Calculated properties

Compound, Space group, Case, Theory, Calculated band gap Eg [eV], experiment
Rb2Pt3S4, No. 69, -3% equibiaxial strain in (001), HSE06@PBE, 2.3, -
ordered Ga0.5Al1.5BN3, No. 156, -, HSE06@PBE, 5.0, -
TiMoInC, P63mc, -, r2SCAN+rVV10, 0.0, -
ordered HgSe0.8Te0.2, No. 160, -, r2SCANh, 0.0, -
CrV2Te4, No. 12, -, HSE06, 0.0, -
CsZnCdBO3Cl2, No. 146, -, LDA, 2.9, -
Sr2PbO4, No. 139, in the unit cell of Sr2SnO4, DD-RSH-CAM, 3.8, "Sr2PbO4 (Pbam): optical gap = 1.75 eV (roughly, at room temperature, by diffuse reflectance, on a powder)"
CrPd5Te, P4/mmm, at 16 GPa, PBEsol+DMFT, 0.0, -
IrTeBr, No. 160, -, RS-DDH+SOC, 1.5, -
tetragonal SrHfO3, I4/mcm, at 3 GPa, DD-r2SCANH, 6.6, "SrHfO3 (cubic perovskite, Pm-3m) at ambient pressure: band gap = 6.1 eV"
BaPb2Te2Se, Immm, on the lattice of SrPb2Te2Se, HSE06, 1.6, -
C4H8N3O4P, P1, -, LMBJ, 4.5, -
KMnVF6, No. 149, -1% equibiaxial strain in (0001), HSE06, 3.6, -
Ni3C, P6322, -, AM05, 0.0, -
ordered Ta1.5Nb0.5O5, No. 8, -1.6% equibiaxial strain in (001), HSE06, 3.7, -
MoTlOCl4, No. 5, -, HSE06, 1.7, -